Simulation summary

Calculations on NbWS2Se2 (space group P-6m2, hexagonal) ((0001) biaxial strain, ε = -1%) with PBE+D3(BJ) yield an a-axis length of 3.257 Å, a unit-cell edge length c of 12.30 Å, a ρ of 7.325 g/cc, a mean NN distance of 2.494 Å, a d_min(Nb–first shell) of 2.455 Å and a maximum distance from Nb to its first-shell neighbors of 2.455 Å.
Calculations on ScAlIn2O6 (space group R3) (+1.2% biaxial strain in the (10-10) plane) with PBEsol yield a total energy per atom referenced to zero strain of 2.664 meV/atom and an average of the two in-plane principal stresses (tension taken as positive) of 3.432 GPa.
Calculations on a 2D sheet of CdSiSeTe2 with PBE+SOC yield a calculated energy band gap of 0.00 eV.
With PBE+D3, we obtain for Ga4AlAs5 (space group Imm2) (-1.5% uniaxial strain along [100]) a directional harmonic mean hole mass ⟨1/mh*⟩⁻¹ of 0.097 m0.
With PBEsol, we obtain for AlGaO3 (space group Pnma, orthorhombic) (cell parameters taken from ScGaO3) an electron effective mass m* of 0.23 m0.
Calculations on AgSb2 (space group P21/c, monoclinic) with PBE+D4 yield a ΔHf of 0.16 eV atom⁻¹.
With PBE+U, we obtain for Li4Cr2O5 (space group Fddd, orthorhombic) an atomic volume of 10.1 Å^3/atom.
Calculations on CaCuSe2 (space group P4/mmm) with PBE (remark: doubtful) yield an electronic density of states near the Fermi level (within about 0.2 eV) of 0.309 states/eV per atom and a Fermi velocity averaged over the Fermi surface of 6.867 10⁵ m/s.
With SevenNet-l3i5 (machine-learned potential), we obtain for CrCoBr4 (space group Cmmm, orthorhombic) (remark: without LO-TO splitting) a top zone-centre optical mode of 286 cm^-1.
Calculations on LuPdIn (space group P-62m, hexagonal) ((0001) biaxial strain, ε = +2%) with PBEsol yield a calculated energy band gap of 0.00 eV.
Calculations on Al3PAs2 (space group Cmc21) with PBEsol yield an atomic volume of 22.0 Å^3/atom.
Calculations on InAlPSb (space group Pmm2, orthorhombic) with PBEsol yield a maximum distance from P to its first-shell neighbors of 2.580 Å.
Calculations on Nb3PtSi4 (space group Pm) with PBEsol yield a ⟨dNN⟩ (Nb site, 7-fold coordination) of 2.685 Å.
With r2SCAN, we obtain for TaNb3C4 (space group Pmmm, orthorhombic) (+3% axial strain in the [001] direction) an atomic volume of 11.4 Å^3/atom.
With PBEsol, we obtain for CoNiTe2 (space group P-3m1, trigonal) (-1% axial strain in the [0001] direction) an atomic volume of 17.6 Å^3/atom.
Calculations on Hf2SeS (space group Imm2, orthorhombic) with PET-MAD-S 1.6 (machine-learned potential) (remark: without LO-TO splitting) yield a top zone-centre optical mode of 296 cm^-1.
Calculations on Ga5Al3N8 (space group Cm) (-1.5% uniaxial strain along [001]) with SevenNet-l3i5 (machine-learned potential) yield an atomic volume of 11.2 Å^3/atom.
Calculations on Cu3Ni (space group I4/mmm, tetragonal) (+2% axial strain in the [100] direction) with r2SCAN yield a unit-cell edge length c of 6.902 Å, a ρ of 9.230 g/cc, a mean NN distance of 2.481 Å, a d_min(Cu–first shell) of 2.481 Å, a maximum distance from Cu to its first-shell neighbors of 2.550 Å and an avg. transverse strain εT of -0.775 %.
With LDA, we obtain for Al3B3N4Sb2 (space group Cm, monoclinic) a ρ of 4.197 g/cc, a mean NN distance of 1.735 Å, an a-axis length of 14.89 Å, a b of 2.757 Å, a unit-cell edge length c of 9.612 Å and a conventional-cell β of 124.1 °.
Calculations on HfZr2TiSe8 (space group Pmm2, orthorhombic) with rSCAN yield an electronic density of states near the Fermi level (within about 0.4 eV) of 0.330 states/eV per atom, a spin polarization near the Fermi level of 38.06 % and a largest local magnetic moment (spin contribution) of 0.769 Bohr magnetons.
With SevenNet-l3i5+D3(BJ) (machine-learned potential), we obtain for HgZn7S6Se2 (space group Cm, monoclinic) (remark: without LO-TO splitting) a top zone-centre optical mode of 328 cm^-1.
With PBE, we obtain for Cr2Zn9Si3 (space group P-3m1, trigonal) a largest local magnetic moment (spin contribution) of 0.000 Bohr magnetons.
Calculations on K2Na3I5 (space group I4/mmm, tetragonal) with PBE yield a directional harmonic mean hole mass ⟨1/mh*⟩⁻¹ of 1.176 m0.
With GFN1-xTB (tight binding), we obtain for Ge3Si5 (space group P3m1, trigonal) (shear strain of +3.38% between the [1-100] and [0001] directions) a total energy per atom referenced to zero strain of 2.474 meV/atom and a shear stress τ of 1.027 GPa.
Calculations on Hf2Zr4Ni3Pt3Ge6 (space group P-4m2, tetragonal) with PBEsol yield a directional harmonic mean hole mass ⟨1/mh*⟩⁻¹ of 0.507 m0.
In the lab, SiC (P63mc) shows a = 3.082, c = 5.039 Å (α, hexagonal) and a density of 3.2 g/cm³ (2H wurtzite, single crystal, X-ray density, X-ray diffraction). With PBEsol, we obtain for 2H-SiC (space group P63mc) (started as wurtzite) an a-axis length of 3.081 Å, a unit-cell edge length c of 5.057 Å, a ρ of 3.202 g/cc, a mean NN distance of 1.887 Å and a d_min(Si–any atom) of 1.887 Å.
With PET-MAD-S 1.6+D3(BJ) (machine-learned potential), we obtain for K3PS4 (space group I-42m) a ΔHf of -1.12 eV atom⁻¹.
When AsSb (R-3m) is measured, the volume is 25.35 Å³/atom (diffraction). Calculations on AsSb (space group P4/mmm, tetragonal) with PBEsol yield an atomic volume of 24.3 Å^3/atom.
With PBEsol, we obtain for YScAl2As4 (space group R-3m, rhombohedral) an electronic density of states near the Fermi level (within about 0.4 eV) of 0.283 states/eV per atom.
Calculations on Mn9PtNi2 (space group P4/mmm, tetragonal) with PET-OMat-S (machine-learned potential) (remark: not the ground state) yield a Voigt–Reuss–Hill shear modulus of 95.68 GPa, an aggregate Young's modulus Y (VRH) of 235.8 GPa, a second-order elastic constant C11 of 229.0 GPa, a second-order elastic constant C12 of 111.2 GPa, a second-order elastic constant C13 of 105.1 GPa and a second-order elastic constant C33 of 220.9 GPa.
Calculations on TaGeSi (space group P3212, trigonal) with r2SCAN yield an electronic density of states near the Fermi level (within about 0.2 eV) of 0.355 states/eV per atom.
Calculations on CoNi5O6 (space group P-3m1) with PET-OMat-S (machine-learned potential) yield a Voigt–Reuss–Hill shear modulus of 87.99 GPa, an aggregate Young's modulus Y (VRH) of 227.1 GPa, a second-order elastic constant C11 of 294.3 GPa, a second-order elastic constant C12 of 118.6 GPa, a second-order elastic constant C13 of 127.0 GPa and a second-order elastic constant C33 of 289.0 GPa.